Ca4ZnSe5 (I-4m2) / WC (remark: without LO-TO splitting) / ω_max(Γ): 283 1/cm
Co2 P2 Zr1 (P3̄m1), at 1.5 GPa / r2SCAN meta-GGA (remark: without LO-TO splitting) / ω_max(Γ): 411 1/cm
CsKAg2O4 (C2), -3% biaxial strain in the (001) plane, other dimensions held / r2SCAN meta-GGA (remark: without LO-TO splitting) / ω_max(Γ): 601 1/cm
B4 Ca1 Y1 (P6/mmm) / PET-OMat-S (machine-learned potential) (remark: without LO-TO splitting) / ω_max(Γ): 644 1/cm
Au5 Sr1 (F4̄3m) / PET-OMAD-S (machine-learned potential) (remark: without LO-TO splitting) / ω_max(Γ): 208 1/cm
Mo4 Ta1 (I4/m), +3.6% biaxial strain in the (001) plane / r2SCAN meta-GGA (remark: without LO-TO splitting) / ω_max(Γ): 232 1/cm
Au6 O6 Te1 (R3̄) / MACE-MPA-0 (machine-learned potential) (remark: without LO-TO splitting) / ω_max(Γ): 454 1/cm
Hf1 Te4 Ti1 (P2/m), at 3 GPa / HSE06+D3(BJ) (remark: without LO-TO splitting) / ω_max(Γ): 293 1/cm
Ra1 S1 Sr1 Te1 (R3m), +3% uniaxial strain along [0001] / DFT (PBEsol) (remark: without LO-TO splitting) / ω_max(Γ): 176 1/cm
Pt1 Se1 (R3m) / HSE06 hybrid DFT (remark: without LO-TO splitting) / ω_max(Γ): 242 1/cm
Al2 N3 Sc1 (I4̄m2), at 2.5 GPa / r2SCAN meta-GGA (remark: without LO-TO splitting) / ω_max(Γ): 775 1/cm
Li1 O3 Ru1 (P2₁/m) / DFT (PBEsol) (remark: without LO-TO splitting) / ω_max(Γ): 797 1/cm
scheelite ZrGeO₄, +1.5% biaxial strain in the (001) plane / HSE06 hybrid DFT (remark: without LO-TO splitting) / ω_max(Γ): 784 1/cm; vs expt.: unstrained ZrGeO4 (I41/a): highest zone-centre phonon 802 cm⁻¹ (powder, Raman spectroscopy)
Cd2 Mg1 Te4 Zn1 (Amm2) / r2SCAN meta-GGA (remark: without LO-TO splitting) / ω_max(Γ): 257 1/cm
Fe1 Ni2 Te4 (C2/m), +3% biaxial strain in the (001) plane, other dimensions held / DFT (PBEsol) (remark: without LO-TO splitting) / ω_max(Γ): 192 1/cm
S3 Se1 V1 W1 (P3m1) / HSE06+D3(BJ) (remark: without LO-TO splitting) / ω_max(Γ): 469 1/cm